GaS (P63/mmc), NiAs-type starting geometry by PBE+D3(BJ) => electronic DOS in a window of about ±0.2 eV centered on the Fermi energy 0.284 states/eV per atom, average vF 8.331 10⁵ m/s, total-energy difference E − E_P63/mmc 246.6 meV/atom
Mn3Ir (P63/mmc), [1-100]–[0001] shear strain: +3.6% by PBE => electronic DOS in a window of about ±0.2 eV centered on the Fermi energy 1.117 states/eV per atom, strain energy per atom 7.713 meV/atom, tangential stress 5.877 GPa
TiTaCo2 (P4/mmm) by r2SCAN => electronic DOS in a window of about ±0.2 eV centered on the Fermi energy 0.759 states/eV per atom, average vF 2.808 10⁵ m/s
TiTa2NbC4 (C2/m) by revTPSS => electronic DOS in a window of about ±0.2 eV centered on the Fermi energy 0.324 states/eV per atom
Pb2ZrNbO6 (P4mm) by PBEsol => electronic DOS in a window of about ±0.2 eV centered on the Fermi energy 0.436 states/eV per atom
FeO (Fm-3m), +0.5% biaxial strain in the (001) plane by PW91 => electronic DOS in a window of about ±0.2 eV centered on the Fermi energy 0.624 states/eV per atom, average vF 3.225 10⁵ m/s, spin polarization near EF -99.90 %, largest atomic spin magnetic moment 3.642 μB [expt.: FeO (Fm-3m): ordered moment = 4.03 μB (for Fe, for the composition Fe₀.₉₉O, at 8 K, by neutron diffraction, on a powder)]
MgAgZn2 (Fm-3m) by LDA => electronic DOS in a window of about ±0.2 eV centered on the Fermi energy 0.244 states/eV per atom, average vF 12.68 10⁵ m/s
C15 ScAl2 (Fd-3m) by PBE => electronic DOS in a window of about ±0.2 eV centered on the Fermi energy 0.618 states/eV per atom